orthorhombic Hf1 O4 Sn1 in No. 65, neutral Hf on the Sn site (HfSn), supercell size: 24 atoms by revPBE => calculated widest band gap in the vicinity of the Fermi level 2.478 eV, calculated HOMO-LUMO gap 2.478 eV
orthorhombic Al1 As1 Ga2 Sb2 in No. 44, neutral As on the Ga site (AsGa) (next to 4 Sb), supercell size: 30 atoms by HSE06@PBE => calculated widest band gap in the vicinity of the Fermi level 0.493 eV, calculated HOMO-LUMO gap 0.493 eV
orthorhombic Cd4 S3 Se1 in No. 25, neutral Cd vacancy (VCd) (next to 4 S), supercell size: 32 atoms by r2SCAN+D4 (remark: doubtful: the moment doesn't fit the electron count, so bands are partly filled on this k-mesh) => calculated widest band gap in the vicinity of the Fermi level 1.474 eV, calculated HOMO-LUMO gap 0.000 eV
hexagonal LiO, substitutional F on the O site (FO), on 1 of 16 sublattice sites by HSEsol => calculated widest band gap in the vicinity of the Fermi level 3.467 eV, calculated HOMO-LUMO gap 0.486 eV, net spin magnetisation per cell 1 Bohr magnetons, highest spin moment of any atom 0.642 Bohr magnetons [observed: undoped LiO (P63/mmc): optical gap = 3.0 eV (powder, 295 K, UV/Vis diffuse reflectance)]
1T-HfS2, substitutional Cl on the S site (ClS), (0001)-oriented, in-plane biaxial strain of -3%, 1 of 18 sites doped by LAK => calculated widest band gap in the vicinity of the Fermi level 1.280 eV, calculated HOMO-LUMO gap 0.000 eV [observed: undoped HfS2 (1T, CdI2-type, P-3m1): band gap = 1.99 eV (300 K, optical absorption)]
calcite CaCO3 in No. 167 by LDA => calculated widest band gap in the vicinity of the Fermi level 4.979 eV, calculated HOMO-LUMO gap 4.979 eV
HgZn4S5 in Cm by GGA-PBEsol => calculated widest band gap in the vicinity of the Fermi level 0.861 eV, calculated HOMO-LUMO gap 0.861 eV
Ga1 Se1, freestanding sheet by PBEsol+D3(BJ) => calculated widest band gap in the vicinity of the Fermi level 2.221 eV, calculated HOMO-LUMO gap 2.221 eV
tetragonal S4 Si1 Sn1 in No. 115 by LDA => calculated widest band gap in the vicinity of the Fermi level 1.060 eV, calculated HOMO-LUMO gap 1.060 eV
orthorhombic Al5 Li1 O8 in No. 53 by r²SCAN => calculated widest band gap in the vicinity of the Fermi level 5.900 eV, calculated HOMO-LUMO gap 5.900 eV
triclinic Cd8 Se7 Te1 in No. 1, neutral Cd vacancy (VCd) (site 3 of 8), supercell size: 32 atoms by revTPSS => calculated widest band gap in the vicinity of the Fermi level 0.732 eV, calculated HOMO-LUMO gap 0.000 eV
triclinic As7 Ga7 In1 Se1 in No. 1, large pair separation by r²SCAN => calculated widest band gap in the vicinity of the Fermi level 0.586 eV, calculated HOMO-LUMO gap 0.000 eV